Crystal	Symmetry	Case	experimental value	Method	Remark	Result
NiRhP	P4/nmm	-	-	DFT (r2SCAN)	-	calculated band gap 0.00 eV
RuNb7	Im-3m	+1.5% strain applied along the [001] axis	-	DFT (r2SCAN)	-	calculated band gap 0.00 eV
ReFeCoGe	F-43m	-	-	DFT (PBEsol)	-	net moment 0.87 μB/atom
TaMoS2Se2	P-6m2	ε_biax = -1.6% in the (0001) plane	-	rev-vdW-DF2	-	density of states within about 0.2 eV of the Fermi level 0.504 states/eV per atom; energy relative to the unstrained cell 7.809 meV/atom; mean in-plane stress, positive in tension -3.899 GPa
Al4In2As5Sb	P3m1	-	-	hybrid DFT (HSE06)	-	calculated smallest direct gap 1.133 eV
Ga4CuRu3	R-3m	at 4 GPa	-	DFT (r2SCAN)	-	density of states within about 0.2 eV of the Fermi level 0.246 states/eV per atom
Al2V2FeMn3	Fmmm	-	-	optPBE-vdW	doubtful	net moment 0.36 μB/atom
W2ZrTaC4	P2/m	-	-	DFT (r2SCAN)	-	energy of formation -0.40 eV/atom
Cu3BaO4	Cmmm	+2.25% strain applied along the [001] axis	-	hybrid DFT (HSE06)	doubtful	calculated band gap 2.64 eV
COS	R3m	at 1.5 GPa	COS (R3m): highest zone-centre phonon 2004 cm⁻¹ (film, 65 K, infrared transmission at normal incidence)	rev-vdW-DF2	without LO-TO splitting	top optical phonon 1995 cm-1
CoFeNi8	Cmmm	-	-	MACE-MPA-0 (machine-learned potential)	-	lowest optical phonon at the zone centre (negative if imaginary) 125.7 cm⁻¹
GaAl2InN3As	Pm	-	-	DFT (PBEsol)	-	density of states within about 0.2 eV of the Fermi level 0.069 states/eV per atom